Simulation summary

1. rutile-type OsO2, at 10 GPa: DFT (LDA) density of states within about 0.2 eV of the Fermi level 0.435 states/eV per atom
2. Heusler YPd2In: DFT (PBEsol) density of states within about 0.2 eV of the Fermi level 0.500 states/eV per atom, mean Fermi velocity 6.639 10⁵ m/s, shear modulus (Hill average) 34.41 GPa, Young's modulus (Hill average) 94.15 GPa, elastic constant C11 150.6 GPa, elastic constant C12 103.2 GPa
3. sudburyite (PdSb) [P63/mmc]: DFT (r2SCAN) density of states within about 0.2 eV of the Fermi level 0.437 states/eV per atom, mean Fermi velocity 8.028 10⁵ m/s
4. Re3Ga [No. 223]: DFT (PBEsol) density of states within about 0.2 eV of the Fermi level 0.760 states/eV per atom, shear modulus (Hill average) 100.6 GPa, Young's modulus (Hill average) 272.4 GPa, elastic constant C11 533.2 GPa, elastic constant C12 199.0 GPa, elastic constant C44 70.76 GPa
5. osbornite (TiN): DFT (r2SCAN) density of states within about 0.2 eV of the Fermi level 0.409 states/eV per atom, mean Fermi velocity 7.304 10⁵ m/s
6. Ta2MoN3 [No. 187], on the lattice of W2MoN3: DFT (PBEsol) density of states within about 0.2 eV of the Fermi level 0.352 states/eV per atom, Drude plasma energy (mean over directions) 4.289 eV, Drude plasma energy (in the basal plane) 4.497 eV, Drude plasma energy (along c) 3.839 eV, resistivity times mean free path, ρλ (mean over directions) 12.53 10⁻¹⁶ Ω m², resistivity times mean free path, ρλ (in the basal plane) 11.48 10⁻¹⁶ Ω m²
7. TiTaCu2 [No. 225], on the lattice of TiTaMo2: DFT (r2SCAN) density of states within about 0.2 eV of the Fermi level 1.224 states/eV per atom, mean Fermi velocity 1.984 10⁵ m/s, Drude plasma energy (mean over directions) 3.388 eV, resistivity times mean free path, ρλ (mean over directions) 11.72 10⁻¹⁶ Ω m²
8. epsilon-TiH2, at 7.5 GPa: DFT (r2SCAN) density of states within about 0.2 eV of the Fermi level 0.287 states/eV per atom, mean Fermi velocity 3.099 10⁵ m/s, Drude plasma energy (mean over directions) 3.403 eV, Drude plasma energy (in the basal plane) 3.330 eV, Drude plasma energy (along c) 3.543 eV, resistivity times mean free path, ρλ (mean over directions) 15.80 10⁻¹⁶ Ω m²
9. NiAs-type PtSn [No. 194]: DFT (LDA) density of states within about 0.2 eV of the Fermi level 0.357 states/eV per atom, mean Fermi velocity 9.812 10⁵ m/s
10. Mg2Ni3B [No. 166]: DFT (r2SCAN) density of states within about 0.2 eV of the Fermi level 0.442 states/eV per atom, shear modulus (Hill average) 82.98 GPa, Young's modulus (Hill average) 210.6 GPa, elastic constant C11 285.1 GPa, elastic constant C12 89.48 GPa, elastic constant C13 82.97 GPa
11. LaAlGe [No. 109], at 0.5 GPa: DFT (PBE) (remark: doubtful) density of states within about 0.2 eV of the Fermi level 0.164 states/eV per atom
12. Nb3Ru2Al [No. 123]: vdW-DF-C09 density of states within about 0.2 eV of the Fermi level 0.776 states/eV per atom
13. NbMoN2 [Imm2]: DFT (PBEsol) density of states within about 0.2 eV of the Fermi level 0.358 states/eV per atom, mean Fermi velocity 4.958 10⁵ m/s, shear modulus (Hill average) 217.1 GPa, Young's modulus (Hill average) 541.6 GPa, Drude plasma energy (mean over directions) 4.963 eV, resistivity times mean free path, ρλ (mean over directions) 10.74 10⁻¹⁶ Ω m²
14. In2GaP3 [No. 164]: DFT (PBEsol) density of states within about 0.2 eV of the Fermi level 0.491 states/eV per atom, shear modulus (Hill average) 37.80 GPa, Young's modulus (Hill average) 99.31 GPa, elastic constant C11 132.6 GPa, elastic constant C12 61.27 GPa, elastic constant C13 71.78 GPa
15. alpha-LaC2: r2SCAN+rVV10 density of states within about 0.2 eV of the Fermi level 0.318 states/eV per atom, mean Fermi velocity 7.631 10⁵ m/s
16. 1T-NbTe2 [No. 164], on the lattice of PdTe2: DFT (PBE) density of states within about 0.2 eV of the Fermi level 1.377 states/eV per atom, mean Fermi velocity 2.413 10⁵ m/s
17. BaAu2 [No. 191]: DFT (PBEsol) density of states within about 0.2 eV of the Fermi level 0.338 states/eV per atom, mean Fermi velocity 6.090 10⁵ m/s, Drude plasma energy (mean over directions) 4.220 eV, Drude plasma energy (in the basal plane) 4.627 eV, Drude plasma energy (along c) 3.257 eV, resistivity times mean free path, ρλ (mean over directions) 22.66 10⁻¹⁶ Ω m²
18. PtAl5 [No. 123], on the lattice of NiAl5: DFT (LDA) density of states within about 0.2 eV of the Fermi level 0.363 states/eV per atom
19. HfTaN2 [P-6m2]: DFT (PBEsol) density of states within about 0.2 eV of the Fermi level 0.320 states/eV per atom, Drude plasma energy (mean over directions) 4.531 eV, Drude plasma energy (in the basal plane) 3.688 eV, Drude plasma energy (along c) 5.864 eV, resistivity times mean free path, ρλ (mean over directions) 13.01 10⁻¹⁶ Ω m², resistivity times mean free path, ρλ (in the basal plane) 19.20 10⁻¹⁶ Ω m²
20. HfZrAlN3 [No. 107]: WC density of states within about 0.2 eV of the Fermi level 0.192 states/eV per atom
21. fluorite-type LaH2, +3% biaxial strain in the (001) plane: DFT (PBEsol) density of states within about 0.2 eV of the Fermi level 0.330 states/eV per atom, mean Fermi velocity 4.928 10⁵ m/s, Drude plasma energy (mean over directions) 3.862 eV, Drude plasma energy (in the basal plane) 3.747 eV, Drude plasma energy (along c) 4.082 eV, resistivity times mean free path, ρλ (mean over directions) 17.05 10⁻¹⁶ Ω m² [measured: LaH2 (Fm-3m): plasma energy = 3.88 eV (film, ellipsometry)]
22. Pb2ZnSe2Te [No. 139], on the lattice of Pb2SnSe2Te: DFT (LDA) density of states within about 0.2 eV of the Fermi level 0.213 states/eV per atom
23. TiTa3 [Cmmm], on the lattice of TiMo3: DFT (LDA) density of states within about 0.2 eV of the Fermi level 1.427 states/eV per atom, mean Fermi velocity 3.949 10⁵ m/s
24. YB6 [No. 221], at 2.5 GPa: DFT (PBE) density of states within about 0.2 eV of the Fermi level 0.119 states/eV per atom
25. Nb2AlC MAX phase [P63/mmc], +1.2% uniaxial strain along [0001]: DFT (PBEsol) density of states within about 0.2 eV of the Fermi level 0.401 states/eV per atom, energy relative to the unstrained cell 1.475 meV/atom, uniaxial stress, positive in tension 2.786 GPa
26. Ba [No. 229], -2.4% uniaxial strain along [111]: DFT (PBEsol) density of states within about 0.2 eV of the Fermi level 1.218 states/eV per atom, mean Fermi velocity 4.000 10⁵ m/s, Drude plasma energy (mean over directions) 3.109 eV, Drude plasma energy (in the basal plane) 3.123 eV, Drude plasma energy (along c) 3.081 eV, resistivity times mean free path, ρλ (mean over directions) 21.93 10⁻¹⁶ Ω m²
27. HfTi2CN2 [P-3m1]: DFT (PBE) density of states within about 0.2 eV of the Fermi level 0.322 states/eV per atom
28. LiGa [Fd-3m], -3% biaxial strain in the (001) plane, other dimensions held: vdW-DF2 (remark: doubtful) density of states within about 0.2 eV of the Fermi level 0.158 states/eV per atom
29. TiAlN2 [No. 129]: DFT (PBE) density of states within about 0.2 eV of the Fermi level 0.193 states/eV per atom
30. CaGaN [No. 129]: r2SCAN+D3(BJ) density of states within about 0.2 eV of the Fermi level 0.138 states/eV per atom
31. Ru3Cu [No. 187]: DFT (PBE) density of states within about 0.2 eV of the Fermi level 0.730 states/eV per atom, mean Fermi velocity 5.086 10⁵ m/s
32. rhombohedral Sb [No. 166]: WC (remark: doubtful) density of states within about 0.2 eV of the Fermi level 0.081 states/eV per atom